DFT results

Y6ScGaN8 [C2/m] by PET-OMat-S (machine-learned potential) → incompressibility 157 GPa
Lu2Si2O7 [C2/m] by PBE0@PBE → computed minimum vertical band gap 7.423 eV; vs measured: optical gap = 7.15 eV (10 K, exciton peak in synchrotron VUV luminescence excitation)
zinc-blende CdTe [F-43m] by RPBE+D3 → electron band mass 0.07 m₀; vs measured: electron mass = 0.11 m_e (density-of-states)
monoclinic HfZr$_{5}$N$_{6}$ [P2/m], neutral O interstitial defect (O$_\text{i}$), supercell size: 24 atoms by GGA-PBE → N(E) within ~0.4 eV of E$_{F}$ 0.283 states/eV per atom
orthorhombic Mg$_{2}$HgZnO$_{4}$ [Amm2] by r²SCAN → computed electronic band gap 1.0 eV
rhombohedral Al$_{5}$P$_{3}$N$_{2}$ [R3m], (11$\bar{2}$0) surface, slab thickness = 3.6 Å by r²SCAN → E$_{vac}$ − E$_{CBM}$ 3.5 eV
monoclinic In$_{2}$AlAs$_{3}$ [Cc] by MACE-MPA-0 (machine-learned potential) → mean atomic volume 27 Å3/atom
BiSbSeTe2, neutral Te vacancy (site 3 of 4) in a sheet, 20-atom cell by GGA-PBEsol (remark: doubtful) → ionization potential 4.8 eV
InGaSeTe, ultrathin sheet by HSE (remark: doubtful) → E$_{vac}$ − E$_{CBM}$ 4.0 eV
rhombohedral diantimony tritelluride [R$\bar{3}$m] by PBE+D3(BJ) → length of lattice vector a 4.277 Å, unit-cell parameter c 29.75 Å, D$_{calc}$ 6.620 g/cm3, mean nearest-neighbor separation 3.036 Å, average layer-to-layer distance 9.918 Å; vs measured: a = 4.271, c = 30.476 Å (tetradymite-type), density = 6.5 g/cm³ (300 K)
ZrBeSi [Cmcm], neutral Be-on-Si antisite, under +0.75% of biaxial strain in the (10-10) plane (on the ordered crystal's own axes), 24-atom cell by GGA-PBEsol → average outward movement of the atoms coordinating the defect site -0.069 Å, maximum displacement of a host atom from its unrelaxed position 0.072 Å
B2 caesium chloride, (110) surface, slab thickness = 11.5 Å by revPBE (remark: doubtful: it includes the strain energy of another functional's geometry) → surface energy per unit area 0.1 J/m2
rhombohedral Mg$_{4}$GaBi [R$\bar{3}$m], (11$\bar{2}$0) surface, slab thickness = 7.0 Å by GGA-PBEsol → electron work function 3.9 eV
cubic palladium [Fm$\bar{3}$m], neutral H interstitial defect (H$_\text{i}$), supercell size: 27 atoms by GGA-PBE (remark: doubtful) → N(E) within ~0.4 eV of E$_{F}$ 1.480 states/eV per atom
manganese monoantimonide, (11$\bar{2}$0)-oriented film, about 8 Å thick, with titanium in place of the outermost manganese by GGA-PBE → electron work function 4.1 eV
monoclinic ordered NbS$_{1.25}$Te$_{0.75}$ [Cm] by DFT-LDA → computed electronic band gap 0.0 eV
Cs2ClBr [R-3m], (10-10) surface, 7.4 Å film by GGA-PBEsol → computed electronic band gap 3.7 eV
CaGa$_{2}$, (10$\bar{1}$0)-oriented film, ≈8-Å-thick layer by r²SCAN (remark: doubtful) → N(E) within ~0.2 eV of E$_{F}$ 0.686 states/eV per atom
trigonal ordered HfS$_{0.5}$Se$_{1.5}$ [P$\bar{3}$m1], ultrathin sheet, number of layers: 2 by PET-OMat-S+D3(BJ) (machine-learned potential) → energy of cleavage 0.4 J/m2
chalcopyrite magnesium germanium diphosphide, (110) surface, slab thickness = 8.2 Å by SCAN → ionization potential 5.6 eV
ordered Cd$_{0.5}$Zn$_{0.5}$S, (11$\bar{2}$0)-oriented film, film thickness ~8 Å, plane indexed on the ordered lattice, Te replacing the outermost S atoms by GGA-PBEsol → E$_{vac}$ − E$_{CBM}$ 3.7 eV
Ruddlesden–Popper KLaTiO$_{4}$, (100) surface, slab thickness = 9.5 Å by GGA-PBEsol → mean nearest-neighbor separation 2.098 Å, geometric slab thickness excluding atomic radii 7.979 Å, shortest nearest-neighbor distance 1.715 Å
Bi$_{5}$SbTe$_{2}$Se$_{7}$, ultrathin sheet by PET-OMat-S (machine-learned potential) → ΔE$_{mix}$ vs. isostructural 2D Bi$_{5}$SbTe$_{9}$ and 2D Bi$_{5}$SbSe$_{9}$ 20.55 meV atom⁻¹
Bi2Al4O9 [Pbam], neutral Al vacancy (6-fold site), 30-atom cell, from the pure elements by MACE-MPA-0 (machine-learned potential) → formation energy E$_{f}$ 11.3 eV